DFT results

SnS1.744O0.256 (space group P-3m1), random alloy by r2SCAN+rVV10 => volume 22.4 Å³ per atom
GaVO4 (space group C2/m), F_O, 4i site, fractional coordinates 0.37, 0, 0.3, growth regime where this defect forms most readily by r2SCAN with HSE06 band edges (remark: further charges may be stable) => E_form at the VBM (q = +1) -2.33 eV, E_form at the VBM (q = 0) 0.60 eV
orthorhombic ZnGeN2, N_Zn by HSE06 hybrid DFT => charge-state transition level (+3/+2) referenced to the VBM 0.42 eV, charge-state transition level (+3/+2) under the CBM 2.84 eV, charge-state transition level (+2/+1) referenced to the VBM 0.68 eV, charge-state transition level (+2/+1) under the CBM 2.57 eV
Cu2HgSnS4 (space group I-42m), Cu_Sn by r2SCAN with HSE06 band edges (remark: further charges may be stable) => number of unpaired electrons (q = -1) 2
palmierite-type Sr3(PO4)2, S_O, Wyck. 6c, x/a = 0, y/b = 0, z/c = 0.33 by DD-RSH-CAM => charge-state transition level (+2/0) referenced to the VBM 3.08 eV, charge-state transition level (+2/0) under the CBM 6.50 eV, charge-state transition level (0/−2) referenced to the VBM 7.93 eV, charge-state transition level (0/−2) under the CBM 1.65 eV
alpha-SnF2 (space group C2/c), (110) surface, ending in Sn over F and SnF3 by r2SCAN meta-GGA => surface energy γ 0.16 J/m^2
NaAg2TcF8 (space group P2/m) by r2SCAN+rVV10 => volume 14.2 Å³ per atom
BaCu6As2 (space group P4/mmm) by r2SCAN meta-GGA => heat of formation -0.33 eV/atom
Sr2RhN(001) surface (space group P4/mmm), terminated by a half-occupied layer of Rh, with Sr2N beneath by r2SCAN+rVV10 => surface energy γ 1.22 J/m^2
LiZn(CO3)(OH) (space group Pmn21), V_C×, C-rich by r2SCAN meta-GGA => E_form 6.96 eV
zinc blende ZnSe (space group F-43m), Al_Zn, Δμ at the growth limit of lowest defect ΔHf by r2SCAN with HSE06 band edges => midgap formation energy -0.31 eV
NbRuB (space group Pmma), (001) surface, ending in B over 2 Ru by r2SCAN meta-GGA => surface energy γ 3.13 J/m^2
orthorhombic TlI(010) surface, Tl-terminated, with I beneath, from the bulk band edges by r2SCAN+rVV10 => VBM depth below vacuum 5.29 eV; vs experimental value: TlI (Cmcm): ionisation energy 5.6 eV (photoelectric emission)
SrZn2(AsO4)2 (space group P21/c), V_Zn, 4e (0.43, 0.07, 0.72) by r2SCAN with HSE06 band edges (remark: further charges may be stable) => charge-state transition level (+2/0) referenced to the VBM 1.18 eV, charge-state transition level (+2/0) under the CBM 3.90 eV, charge-state transition level (−1/−2) referenced to the VBM 2.67 eV, charge-state transition level (−1/−2) under the CBM 2.41 eV
LaFeN2(01-12) surface (space group P3121), N-terminated, with N and FeN beneath by r2SCAN meta-GGA => outward displacement of the outermost N atoms relative to the slab centre -0.33 Å
AlTaO4 (space group Pbcn), interstitial Ta by HSE06 hybrid DFT (remark: further charges may be stable) => charge-state transition level (+5/+3) referenced to the VBM 3.72 eV, charge-state transition level (+5/+3) under the CBM 1.24 eV, charge-state transition level (+3/+1) referenced to the VBM 3.83 eV, charge-state transition level (+3/+1) under the CBM 1.13 eV, charge-state transition level (+1/0) referenced to the VBM 4.01 eV, charge-state transition level (+1/0) under the CBM 0.95 eV
Y3Al5O12 (space group Ia-3d), Ga migration by the interstitial mechanism, garnet, charge +1 by r2SCAN meta-GGA => migration barrier for 3D diffusion 0.51 eV
CaCo4(TeO3)4Cl2 (space group C2/c) by r2SCAN+U+rVV10 => net spin moment 0.00 μ_B/atom
zinc blende InP, V_In–Se_P pair by HSE06 hybrid DFT (remark: Se_P–v_In can rearrange into a lower defect; shallow levels aren't counted) => lowest stable q -2 e
LaFe12B6(11-20) surface (space group R-3m), terminated by 3 Fe, with 2 Fe beneath by r2SCAN meta-GGA => work function 4.38 eV
CTGS (Ca3Ga3TaSi2O14), (11-20)-oriented surface, terminated by 2 Ca, with 2 O beneath and, on the other side, Ga-terminated, with 2 O beneath by r2SCAN meta-GGA => average surface formation energy 1.41 J/m^2, average of the principal surface stresses (mean of both faces, tension positive) -0.4 N/m
m-HfO2, V_Hf–F_O pair by PBE0 (remark: v_Hf(-4) may not be converged) => association energy for F_O• + V_Hf′′′′ ⇌ (F_O-V_Hf)′′′ (positive = bound) 1.90 eV
ZnSe2O5 (space group Pbcn), Al on Zn's site by r2SCAN with HSE06 band edges => charge-state transition level (+1/0) referenced to the VBM 2.76 eV, charge-state transition level (+1/0) under the CBM 1.65 eV
rock-salt PbSe (space group Fm-3m), Se vacancy by DD-RSH-CAM (remark: further charges may be stable) => charge-state transition level (+2/+1) referenced to the VBM 0.53 eV, charge-state transition level (+2/+1) under the CBM 0.00 eV, charge-state transition level (+1/0) referenced to the VBM 0.53 eV, charge-state transition level (+1/0) under the CBM 0.00 eV
LiRuIn2(110) surface (space group Fm-3m), LiRuIn2-terminated, with LiRuIn2 beneath by r2SCAN meta-GGA => outward displacement of the outermost Li atoms relative to the slab centre 0.14 Å, outward displacement of the outermost Ru atoms relative to the slab centre -0.18 Å, outward displacement of the outermost In atoms relative to the slab centre 0.08 Å
Zr21S8 (space group I4/m), (100) surface, ending in Zr over S by r2SCAN meta-GGA => surface energy γ 1.71 J/m^2
CaVO2(21-34) surface (space group R-3m), CaVO2-terminated, with CaVO2 beneath, from the bulk band edges by HSE06 hybrid DFT => electron affinity χ -0.57 eV
Ba2TiO4 (space group P21/c), Cr on Ti's site by HSE06 hybrid DFT (remark: further charges may be stable) => charge-state transition level (+2/+1) referenced to the VBM 1.47 eV, charge-state transition level (+2/+1) under the CBM 4.29 eV, charge-state transition level (+1/0) referenced to the VBM 2.42 eV, charge-state transition level (+1/0) under the CBM 3.35 eV, charge-state transition level (0/−1) referenced to the VBM 4.40 eV, charge-state transition level (0/−1) under the CBM 1.37 eV
ZnBe3Te4(110) surface (space group P-43m), ZnBeTe2-terminated, with Be2Te2 beneath, from the bulk band edges by HSE06 hybrid DFT => VBM depth below vacuum 5.60 eV
As2O5 (space group P41212), O vacancy, site 8b at 0.16 0.26 0.77, in equilibrium with the phases into which the crystal would decompose by r2SCAN with HSE06 band edges (remark: further charges may be stable) => E_form at the VBM (q = +2) -3.08 eV, E_form at the VBM (q = +1) -0.50 eV, E_form at the VBM (q = 0) 0.81 eV
layered LiNbO2 by r2SCAN meta-GGA => volume 9.5 Å³ per atom; vs experimental value: volume 9.66 Å³/atom (diffraction)
chalcopyrite CdGeP2 (space group I-42d), Sb on Ge's site by r2SCAN with HSE06 band edges => ZPL (h⁺ capture at q = 0) 1.39 eV, E_rel (h⁺ capture at q = 0) 0.32 eV, mean phonon energy ħω for hole capture at q = 0 27 meV, lower bound on the HR factor for hole capture at charge 0 12.0, classical activation barrier to radiationless hole capture at a centre of charge 0 0.89 eV, peak photon energy emitted if hole capture by the 0 charge state is radiative 1.07 eV